Calculated properties

AlGaInN3 (space group P3m1, trigonal), pressure: 10 GPa by DFT-r2SCAN (remark: without LO-TO splitting) => highest Γ-point phonon frequency 813 cm^-1
CuMoZrHf (space group F-43m, cubic), cell parameters taken from HfZrMoIr by DFT-r2SCAN => DOS within ~0.2 eV of EF 0.673 states/eV per atom, mean carrier speed at the Fermi energy 4.323 10⁵ m/s, isotropically averaged Drude plasma energy 4.686 eV, directionally averaged resistivity–mean free path product 10.73 10⁻¹⁶ Ω m²
Cd2ZnIr3Sr6 (space group Cm, monoclinic) by DFT-HSE06 => calculated band gap 0.00 eV
BeCd2O3 (space group Imm2) by MACE-MPA-0+D3(BJ) (machine-learned potential) => average volume per atom 12.5 Å³ per atom
PdHfSi (space group Pnma, orthorhombic) by DFT-r2SCAN => average volume per atom 16.0 Å³ per atom [measured: volume = 16.05 Å³/atom (diffraction)]
SnCdSiO5 (space group C2/c, monoclinic), -2.4% uniaxial deformation along [001], cell otherwise fixed by r²SCAN+SOC => calculated band gap 3.24 eV
WSc5YO12 (space group P1, triclinic), (001)-plane biaxial strain: +1% by PET-OMAD-S (machine-learned potential) => strain energy 2.006 meV atom⁻¹, average in-plane stress (tensile positive) 2.724 GPa
ordered Mg0.5Hg0.5S (space group Pmn21, orthorhombic), cell parameters taken from MgHgSe2 by DFT-PBEsol (remark: without LO-TO splitting) => highest Γ-point phonon frequency 306 cm^-1
GaRuZn (space group Pmmm, orthorhombic) by SevenNet-l3i5 (machine-learned potential) => bulk modulus 116 GPa
ordered PtSe0.25S0.75 (space group I-42m, tetragonal) by PET-OMAD-S (machine-learned potential) => ΔHf -0.40 eV atom⁻¹
CdLaSi2 (space group P-3m1, trigonal) by DFT-PBEsol => elastic stiffness constant C33 105.1 GPa, elastic stiffness constant C44 19.12 GPa, Poisson's ratio (Hill) 0.339, vL (polycrystal) 4.394 km/s, polycrystalline shear wave velocity 2.171 km/s, Debye temperature from elastic constants 257.5 K
Rh5Ta3 (space group Amm2, orthorhombic) by PET-MAD-S 1.6 (machine-learned potential) => ΔHf -0.55 eV atom⁻¹